Calculated properties

| Formula | Space group | System | Method | Remark | Result | expt. |
|---|---|---|---|---|---|---|
| K$_{2}$Mg$_{2}$SbP | P4mm | 1 + 1 superlattice | PET-OMAD-S (machine-learned potential) | - | directionally averaged lattice thermal conductivity κ$_{L}$ at 300 K 1.833 W m⁻¹ K⁻¹; lattice thermal conductivity κ$_{⊥}$ (normal to c) at 300 K 2.294 W m⁻¹ K⁻¹; c-axis κ$_{lat}$ at 300 K 0.913 W m⁻¹ K⁻¹; directionally averaged lattice thermal conductivity at 300 K without isotope scattering 1.852 W m⁻¹ K⁻¹ | - |
| In$_{3}$NbTe$_{2}$ | I4/mmm | - | r²SCAN | - | E$_{f}$ 0.22 eV per atom | - |
| BaMg$_{2}$AsSb | P3m1 | - | PET-OMAD-S (machine-learned potential) | - | E$_{f}$ -0.84 eV per atom | - |
| NiAl$_{2}$S$_{4}$ | C2/m | - | rVV10 | - | directional harmonic mean hole mass ⟨1/m$_{h}$*⟩⁻¹ 1.062 m_0; G$_{H}$ 23.99 GPa; aggregate Young's modulus Y (VRH) 61.26 GPa; highest Γ-point phonon frequency of the simulation cell 545.0 cm^-1; maximum spin magnetic moment on a single atom 1.256 Bohr magnetons; isotropic Poisson ratio (VRH) 0.277 | - |
| β-As$_{2}$Te$_{3}$ | R$\bar{3}$m | -4.5% uniaxial strain along [0001] | r²SCAN+D3(BJ) | - | cell volume per atom 27.3 Å³/atom | unstrained As2Te3 (C2/m): volume 28.35 Å³/atom (300 K, diffraction) |
| Au5Cu | P-3m1 | - | optPBE-vdW | - | cell volume per atom 17.4 Å³/atom | - |
| GaCl | C2/m | - | MACE-MPA-0+D3(BJ) (machine-learned potential) | doubtful: it relaxed to a cell whose proportions differ from the given one's by over 8% | cell volume per atom 28.8 Å³/atom | - |
| AlSBr | C2/m | - | r²SCAN+D3(BJ) | - | theoretical electronic band gap 3.72 eV | - |
| NbV$_{5}$Ir$_{2}$ | P$\bar{4}$m2 | - | HSE | - | bulk modulus B 264 GPa | - |
| SrCo$_{2}$Sn$_{2}$ | I4/mmm | - | SevenNet-l3i5 (machine-learned potential) | - | E$_{f}$ -0.23 eV per atom | - |
| FrKTiCl$_{6}$ | F$\bar{4}$3m | - | DD-r²SCANH | - | theoretical direct band gap 5.231 eV | - |
| Ni2Al | Cmc21 | - | EAM (force field) | - | cell volume per atom 11.6 Å³/atom | - |
| Ta$_{2}$CrTiMn$_{2}$ | C2/m | - | GGA-PBEsol | - | bulk modulus B 227 GPa | - |
| Sc$_{3}$Sb$_{2}$Se | Immm | -3.6% uniaxial strain along [100], other dimensions held | GGA-PBEsol | without LO-TO splitting | highest Γ-point phonon frequency 268 cm^-1 | - |
| Y2ZrAg3 | P-3m1 | - | GGA-PBEsol | without LO-TO splitting | highest Γ-point phonon frequency 154 cm^-1 | - |
| ZrNbMoN$_{3}$ | P$\bar{3}$m1 | - | r²SCAN | - | theoretical electronic band gap 0.00 eV | - |